{"compound": "CuCdAlTe3", "space_group": "No. 8", "method": "HSE06 hybrid DFT", "calculated smallest direct gap [eV]": 1.466, "hole mass (harmonic mean over directions) [m_e]": 0.286}
{"compound": "ScTaS4", "space_group": "No. 10", "system": "+2.4% biaxial strain in the (100) plane", "method": "HSE06+D3", "calculated smallest direct gap [eV]": 1.038, "energy relative to the unstrained cell [meV/atom]": 11.76, "mean in-plane stress, positive in tension [GPa]": 3.612}
{"compound": "TlSr2BiO5", "space_group": "No. 71", "method": "r2SCAN meta-GGA", "calculated smallest direct gap [eV]": 2.098}
{"compound": "ordered Sn0.75Ge0.25O2", "space_group": "No. 71", "method": "WC", "calculated smallest direct gap [eV]": 1.061}
{"compound": "Cd3Se2Te", "space_group": "No. 156", "method": "DFT (PBEsol)", "remark": "doubtful: the gap is so narrow that the bands may be crossed or inverted", "calculated smallest direct gap [eV]": 0.062}
{"compound": "ordered Ge0.4Si0.6", "space_group": "No. 74", "system": "-2% biaxial strain in the (010) plane", "method": "HSE06 hybrid DFT", "calculated smallest direct gap [eV]": 0.673}
{"compound": "Hf2TeSeH2Br2", "space_group": "No. 6", "method": "DD-RSH-CAM", "calculated smallest direct gap [eV]": 2.637, "median energy of the optical transitions [eV]": 5.969}
{"compound": "ScInO3", "space_group": "No. 31", "system": "on the lattice of YScO3", "method": "GW (G0W0 from r2SCAN)", "calculated smallest direct gap [eV]": 3.408}
{"compound": "GeTiO3", "space_group": "No. 99", "system": "at 4 GPa", "method": "HSEsol", "calculated smallest direct gap [eV]": 3.982, "hole mass (harmonic mean over directions) [m_e]": 0.568}
{"compound": "CH7P7S4", "space_group": "Pc", "method": "DFT-LDA", "calculated smallest direct gap [eV]": 1.275}
{"compound": "ordered Mg0.5Zn0.5O", "space_group": "No. 12", "system": "+3% biaxial strain in the (001) plane", "method": "WC", "calculated smallest direct gap [eV]": 1.958, "experimental value": "Mg0.5Zn0.5O (alloy, P63mc): band gap = 4.5 eV (film)"}
{"compound": "InGaAlN3", "space_group": "No. 107", "method": "vdW-DF-cx", "remark": "doubtful: the gap is so narrow that the bands may be crossed or inverted", "calculated smallest direct gap [eV]": 1.623}
{"compound": "Cd8S6TeSe", "space_group": "No. 6", "method": "N12-SX", "calculated smallest direct gap [eV]": 1.108}
{"compound": "MgP2", "space_group": "Cmce", "method": "r2SCAN meta-GGA", "calculated smallest direct gap [eV]": 0.999}
{"compound": "C10H6B2F4N4", "space_group": "No. 12", "system": "at 4 GPa", "method": "HISS", "calculated smallest direct gap [eV]": 5.239}
{"compound": "hexagonal delafossite ScCuO2", "system": "-0.75% uniaxial strain along [0001]", "method": "M06-2X", "remark": "doubtful: the step to a band edge, which was taken from another method's bands, may not hold here", "calculated smallest direct gap [eV]": 7.031, "experimental value": "unstrained ScCuO2 (3-layer polytype, R-3m): optical gap = 3.88 eV (powder, UV-vis absorption spectra)"}